First-principles data

Ga5AlN4P2 (space group Cm), +2% biaxial strain in the (001) plane | GGA-PBE | lattice constant a: 12.99 Å | lattice constant b: 3.491 Å | lattice constant c: 8.065 Å | density: 4.670 g/cm³ | mean distance to the nearest neighbour: 2.044 Å | shortest distance from Ga to its first shell of neighbours: 1.962 Å
NbW₂Si₆ (space group Fmmm), +1% [001] uniaxial strain | GGA-PBEsol | lattice constant a: 4.552 Å | lattice constant b: 7.913 Å | lattice constant c: 13.80 Å | density: 8.405 g/cm³ | mean distance to the nearest neighbour: 2.626 Å | shortest distance from W to its first shell of neighbours: 2.627 Å
TiTaN₂ (space group P6̄m2), P = 2 GPa | GGA-PBEsol | lattice constant a: 2.931 Å | lattice constant c: 5.301 Å | density: 10.81 g/cm³ | mean distance to the nearest neighbour: 2.143 Å | mean distance from the Ti site to its 6 nearest neighbours: 2.137 Å
HfSnSeS3, sheet | GGA-PBEsol | lattice constant a: 7.253 Å | lattice constant b: 12.80 Å | mean distance to the nearest neighbour: 2.564 Å | height between the outermost atoms: 3.293 Å | shortest distance from Se to its first shell of neighbours: 2.659 Å | longest distance from Se to its first shell of neighbours: 2.720 Å
rock-salt lithium bromide, P = 3 GPa | r²SCAN | lattice constant a: 5.306 Å | density: 3.862 g/cm³ | mean distance to the nearest neighbour: 2.653 Å | shortest distance from Li to its first shell of neighbours: 2.653 Å | longest distance from Li to its first shell of neighbours: 2.653 Å | change in volume: -8.085 %; vs experiment: LiBr (Fm-3m) at ambient pressure: a = 5.49 Å (298 K), density = 3.47 g/cm³ (given as specific gravity)
perovskite KMgF3 (space group Pm-3m) | r²SCAN | lattice constant a: 3.971 Å | density: 3.194 g/cm³ | mean distance to the nearest neighbour: 2.150 Å; vs experiment: a = 4 Å (perovskite), density = 3.151 g/cm³ (perovskite, single crystal, 298 K, bulk density)
lithium calcium germanate (space group I4̄2m), under biaxial strain of -1.5% in the (001) plane | GGA-PBEsol | lattice constant a: 5.049 Å | lattice constant c: 6.734 Å | density: 3.687 g/cm³ | mean distance to the nearest neighbour: 1.881 Å | shortest distance from O to its first shell of neighbours: 1.768 Å | longest distance from O to its first shell of neighbours: 1.942 Å; vs experiment: unstrained Li2CaGeO4 (I-42m): a = 5.141, c = 6.595 Å (diffraction)
iron monoaluminide (space group Pm3̄m) | GGA-PBEsol | lattice constant a: 2.844 Å | density: 5.979 g/cm³ | mean distance to the nearest neighbour: 2.463 Å; vs experiment: a = 2.89 Å (simple cubic), density = 5.6 g/cm³
silicon dioxide (space group I4/mmm), P = 6 GPa | GGA-PBEsol | lattice constant a: 8.813 Å | lattice constant c: 5.223 Å | density: 1.968 g/cm³ | mean distance to the nearest neighbour: 1.590 Å | shortest distance from Si to another atom: 1.587 Å; vs experiment: SiO2 (amorphous, fused quartz glass) at ambient pressure: density = 2.2 g/cm³ (293 K)
Ta₂VC₃ (space group Immm) | GGA-PBEsol | lattice constant a: 3.078 Å | lattice constant b: 4.360 Å | lattice constant c: 9.220 Å | density: 12.05 g/cm³ | mean distance to the nearest neighbour: 2.155 Å
zirconium silicon sulfide (space group P4/nmm), under biaxial strain of -0.8% in the (110) plane | GGA-PBEsol | lattice constant a: 3.506 Å | lattice constant c: 7.977 Å | density: 5.126 g/cm³ | mean distance to the nearest neighbour: 2.564 Å | shortest distance from S to its first shell of neighbours: 2.613 Å | longest distance from S to its first shell of neighbours: 2.781 Å; vs experiment: unstrained ZrSiS (tetragonal PbFCl type, P4/nmm): a = 3.545, c = 8.058 Å (single crystal, 293 K, single-crystal X-ray diffraction); unstrained ZrSiS (tetragonal, P4/nmm): density = 4.96 g/cm³ (calculated from X-ray cell)
fluorite-type Al₂Cu | GGA-PBEsol | lattice constant a: 5.723 Å | density: 4.165 g/cm³ | mean distance to the nearest neighbour: 2.478 Å | shortest distance from Cu to its first shell of neighbours: 2.478 Å | longest distance from Cu to its first shell of neighbours: 2.478 Å; vs experiment: Al2Cu (θ, tetragonal, I4/mcm): density = 4.34 g/cm³
spinel dicobalt titanate (space group Fd3̄m), P = 10 GPa | GGA-PBEsol | lattice constant a: 8.183 Å | density: 5.570 g/cm³ | mean distance to the nearest neighbour: 1.875 Å | mean distance from the Co site to its 6 nearest neighbours: 2.020 Å; vs experiment: Co2TiO4 (Fd-3m) at ambient pressure: density = 5.1 g/cm³; Co2TiO4 (inverse spinel, Fd-3m) at ambient pressure: a = 8.465 Å
In4Al2P3Sb3 (space group Cm), +2.4% uniaxial strain along [100] | r²SCAN | lattice constant a: 16.23 Å | lattice constant b: 4.263 Å | lattice constant c: 10.25 Å | density: 4.733 g/cm³ | mean distance to the nearest neighbour: 2.580 Å | shortest distance from P to its first shell of neighbours: 2.476 Å
RuNiAl₃ (space group I4mm), under biaxial strain of +1% in the (110) plane | GGA-PBE | lattice constant a: 3.092 Å | lattice constant c: 14.19 Å | density: 5.895 g/cm³ | mean distance to the nearest neighbour: 2.525 Å | shortest distance from Ru to its first shell of neighbours: 2.520 Å | longest distance from Ru to its first shell of neighbours: 3.092 Å
AlCu (space group Pm3̄m) | GGA-PBE | lattice constant a: 2.989 Å | density: 5.630 g/cm³ | mean distance to the nearest neighbour: 2.589 Å; vs experiment: AlCu (body-centered orthorhombic): density = 5.13 g/cm³
Te (space group Pm-3m), at 3 GPa | GGA-PBEsol | lattice constant a: 3.104 Å | density: 7.087 g/cm³ | mean distance to the nearest neighbour: 3.104 Å | shortest distance from Te to its first shell of neighbours: 3.104 Å | longest distance from Te to its first shell of neighbours: 3.104 Å | change in volume: -4.454 %; vs experiment: Te (hexagonal chains, P3121) at ambient pressure: density = 6.25 g/cm³ (298 K)
CoCu (space group Cmmm), P = 5 GPa | GGA-PBEsol | lattice constant a: 2.588 Å | lattice constant b: 3.998 Å | lattice constant c: 4.131 Å | density: 9.518 g/cm³ | mean distance to the nearest neighbour: 2.381 Å | shortest distance from Cu to its first shell of neighbours: 2.381 Å
CuIn₂PS₂ (space group I4̄m2), P = 1.5 GPa | GGA-PBEsol | lattice constant a: 3.992 Å | lattice constant c: 16.46 Å | density: 4.917 g/cm³ | mean distance to the nearest neighbour: 2.391 Å | shortest distance from In to its first shell of neighbours: 2.490 Å | longest distance from In to its first shell of neighbours: 2.499 Å
PbSiGe₂ (space group P4̄m2), -0.5% [110] uniaxial strain | GGA-PBEsol | lattice constant a: 4.140 Å | lattice constant c: 6.024 Å | density: 6.120 g/cm³ | mean distance to the nearest neighbour: 2.507 Å | shortest distance from Ge to its first shell of neighbours: 2.449 Å | longest distance from Ge to its first shell of neighbours: 2.681 Å
zinc silicon nitride (space group R3m) | GGA-PBEsol | lattice constant a: 3.061 Å | lattice constant c: 15.47 Å | density: 4.818 g/cm³ | mean distance to the nearest neighbour: 1.781 Å
Sr₂PdO₃ (space group Immm) | r²SCAN | lattice constant a: 3.540 Å | lattice constant b: 4.005 Å | lattice constant c: 12.82 Å | density: 6.022 g/cm³ | mean distance to the nearest neighbour: 2.176 Å | shortest distance from O to its first shell of neighbours: 2.002 Å; vs experiment: a = 3.534, b = 3.982, c = 12.841 Å (single crystal, 296 K, single-crystal X-ray diffraction, on the paper's own axes), density = 6.06 g/cm³ (X-ray density, X-ray powder diffraction)
BiSbSeTe₂ (space group C2/m) | PBE+D3(BJ) | lattice constant a: 19.76 Å | lattice constant b: 4.241 Å | lattice constant c: 7.355 Å | density: 7.220 g/cm³ | mean distance to the nearest neighbour: 2.995 Å | β of the conventional cell: 97.11 °
SnGeO₃ (space group C2/m), under biaxial strain of +1.5% in the (001) plane | r2SCAN+D3(BJ) | lattice constant a: 14.24 Å | lattice constant b: 3.017 Å | lattice constant c: 7.567 Å | density: 5.746 g/cm³ | mean distance to the nearest neighbour: 1.928 Å | shortest distance from Sn to its first shell of neighbours: 2.102 Å
lanthanum orthotantalate (space group Cmc2₁), P = 6 GPa | GGA-PBEsol | lattice constant a: 3.925 Å | lattice constant b: 14.26 Å | lattice constant c: 5.535 Å | density: 8.227 g/cm³ | mean distance to the nearest neighbour: 2.002 Å | mean distance from the La site to its 7 nearest neighbours: 2.497 Å; vs experiment: LaTaO4 (Cmc21): a = 3.935, b = 14.757, c = 5.633 Å (diffraction, on the paper's own axes)
NaHg₃ (space group Pm3̄m) | GGA-PBEsol | lattice constant a: 4.530 Å | density: 11.16 g/cm³ | mean distance to the nearest neighbour: 3.203 Å
ZrO2 (space group P42/nmc) | r²SCAN | lattice constant a: 3.601 Å | lattice constant c: 5.228 Å | density: 6.035 g/cm³ | mean distance to the nearest neighbour: 2.074 Å; vs experiment: a = 3.592, c = 5.179 Å (diffraction), density = 6.1 g/cm³ (tetragonal)
InAlPAs (space group P3m1), +4.5% [112̄0] uniaxial strain | GGA-PBE | lattice constant a: 4.107 Å | lattice constant c: 6.756 Å | density: 4.050 g/cm³ | mean distance to the nearest neighbour: 2.496 Å | shortest distance from Al to its first shell of neighbours: 2.458 Å | longest distance from Al to its first shell of neighbours: 2.520 Å
Au₂PdIn₃Sn₆ (space group Cm), under biaxial strain of -0.75% in the (100) plane | GGA-PBEsol | lattice constant a: 23.92 Å | lattice constant b: 4.313 Å | lattice constant c: 5.761 Å | density: 8.700 g/cm³ | mean distance to the nearest neighbour: 2.796 Å | shortest distance from Au to its first shell of neighbours: 2.806 Å
HfZrNbN3 (space group I4mm) | r²SCAN | lattice constant a: 3.179 Å | lattice constant c: 13.63 Å | density: 9.752 g/cm³ | mean distance to the nearest neighbour: 2.203 Å | shortest distance from Nb to its first shell of neighbours: 2.254 Å | longest distance from Nb to its first shell of neighbours: 2.349 Å
chromium orthoniobate (space group Cmmm), FM state | GGA-PBE | lattice constant a: 6.514 Å | lattice constant b: 6.630 Å | lattice constant c: 3.056 Å | density: 5.257 g/cm³ | mean distance to the nearest neighbour: 1.993 Å
hafnium zirconate (space group P4̄m2), under biaxial strain of +1.5% in the (001) plane | GGA-PBEsol | lattice constant a: 3.623 Å | lattice constant c: 5.124 Å | density: 8.240 g/cm³ | mean distance to the nearest neighbour: 2.081 Å | shortest distance from Hf to its first shell of neighbours: 2.076 Å | longest distance from Hf to its first shell of neighbours: 2.076 Å